DFT results

Task: estimate the GGA-PBEsol result for iron trigallide (P42/mnm).
Answer: volume 15.6 Å³/atom
In experiments on it, the volume is 16.12 Å³/atom (diffraction).

Task: estimate the SevenNet-0 (machine-learned potential) result for W3MoO12 (P4/mmm) (under biaxial strain of +0.5% in the (001) plane).
Answer: volume 14.5 Å³/atom

Q: What does MACE-MPA-0+D3(BJ) (machine-learned potential) give for WMo2S6 (Cm) (+0.75% [010] uniaxial strain)?
A: The volume is 17.7 Å³/atom.

Task: estimate the PET-OMAD-S (machine-learned potential) result for thallium bismuth sulfide (R-3m).
Answer: volume 26.1 Å³/atom
When it is measured, the volume is 26.59 Å³/atom (295 K, diffraction).

Q: What does PET-OMAD-S (machine-learned potential) give for Cu2PbGeSe4 (I-4) (under biaxial strain of -3% in the (001) plane)?
A: The volume is 24.2 Å³/atom.

Task: estimate the PET-OMat-S (machine-learned potential) result for ScIn2GaO6 (P-6m2) (pressurized to 2 GPa).
Answer: volume 12.5 Å³/atom

Q: What does GGA-PBEsol give for NaCuI2O6 (Pc)?
A: The volume is 16.1 Å³/atom.

Q: What does SCC-DFTB (tight binding) give for 2H-silver (relaxed from hcp)?
A: The volume is 19.3 Å³/atom.
Experimentally, Ag (P63/mmc) has a volume of 17.81 Å³/atom (diffraction).

Q: What does r²SCAN give for Nb5C2N3 (R-3m)?
A: The volume is 11.0 Å³/atom.

Task: estimate the PBE+D3(BJ) result for V2W2SSe7 (P3m1).
Answer: volume 19.2 Å³/atom

Task: estimate the PET-OMat-S (machine-learned potential) result for CsLu2CAs (P4mm).
Answer: volume 32.8 Å³/atom

Task: estimate the GGA-PBEsol result for Fe4CoPdNi2 (Amm2) (under biaxial strain of +1.5% in the (001) plane).
Answer: volume 11.7 Å³/atom

Q: What does PET-OMat-S+D3(BJ) (machine-learned potential) give for BST50 (Pmm2) (under biaxial strain of +1% in the (100) plane)?
A: The volume is 12.7 Å³/atom.

Task: estimate the PET-OMat-S (machine-learned potential) result for MgHgO2 (P3m1).
Answer: volume 15.0 Å³/atom

Q: What does GGA-PBEsol give for TiAs (Fm-3m)?
A: The volume is 16.8 Å³/atom.

Q: What does EAM (force field) give for Pt2NiCu3 (P-3m1) (under biaxial strain of -1% in the (0001) plane)?
A: The volume is 12.3 Å³/atom.

Q: What does MACE-MPA-0 (machine-learned potential) give for L10 PtPd (under biaxial strain of -1.5% in the (001) plane)?
A: The volume is 15.3 Å³/atom.

Q: What does r2SCAN+SOC give for cuprostibite (dicopper antimonide)?
A: The volume is 16.2 Å³/atom.
Measurements on Cu2Sb (P4/nmm) find a volume of 16.28 Å³/atom (diffraction).

Task: estimate the GGA-PBE result for SnGe (Imm2) (under biaxial strain of -1% in the (010) plane).
Answer: volume 29.8 Å³/atom

Task: estimate the GGA-PBEsol result for NaSrTa2O6 (Cmmm) (under biaxial strain of +1% in the (001) plane).
Answer: volume 12.7 Å³/atom

Task: estimate the GGA-PBEsol result for Sc2Hf5ZrN2 (Amm2) (under biaxial strain of -1.5% in the (100) plane).
Answer: volume 17.7 Å³/atom

Task: estimate the GGA-PBE result for ScNbMo2Fe2 (Imm2) (+1% [010] uniaxial strain).
Answer: volume 15.5 Å³/atom

Q: What does EAM (force field) give for Ag3Cu3Al2 (R-3m)?
A: The volume is 15.4 Å³/atom.

Task: estimate the GGA-PBEsol result for fluorite cadmium fluoride.
Answer: volume 13.0 Å³/atom
Measurements on CdF2 (Fm-3m) find a volume of 13.03 Å³/atom (diffraction).

Task: estimate the GGA-PBEsol result for SnHfSiO6 (P2) (+1% [010] uniaxial strain).
Answer: volume 20.0 Å³/atom

Q: What does WC give for Co3NiSi4 (R3) (under biaxial strain of -3% in the (0001) plane)?
A: The volume is 10.4 Å³/atom.

Q: What does GGA-PBE give for TiMoGe2Si2 (F222)?
A: The volume is 14.8 Å³/atom.

Q: What does DFT-LDA give for WSTe (P-6m2) (+2.4% biaxial strain in the (0001) plane)?
A: The volume is 21.0 Å³/atom.

Q: What does r²SCAN give for GaAlN2 (P3m1)?
A: The volume is 10.9 Å³/atom.

Task: estimate the r2SCAN+rVV10 result for MgGe2ZrO5 (P3m1).
Answer: volume 15.1 Å³/atom

Q: What does PBE+U give for NaLa4FeO8 (Cmmm)?
A: The volume is 14.4 Å³/atom.

Task: estimate the r²SCAN result for magnesium metagermanate (Cm) (+0.5% [100] uniaxial strain).
Answer: volume 10.8 Å³/atom
In experiments on unstrained MgGeO3 (C2/c), the volume is 10.88 Å³/atom (293 K, diffraction).